Simulation summary

[LDA] GeSi9C4 (Cm): mean density of states in a window of roughly ±0.4 eV centred on E_F = 0.102 states/eV per atom
[HSE06] metacinnabar (mercury(II) sulfide): computed direct gap E_g,dir = 0.406 eV; vs observed: HgS (F-43m): optical gap = 0.54 eV (film, absorption edge from transmission and reflection)
[PBEsol] ordered Rb0.5Na0.5O (Pmmn, No. 59) (remark: doubtful): directionally averaged hole effective mass (harmonic mean) = 3.261 mₑ
[PBEsol] epsilon-molybdic oxide, ultrathin sheet, 1L nanosheet: ionization energy = 8.2 eV; vs observed: MoO3 (Pnma): ionisation energy = 9.5 eV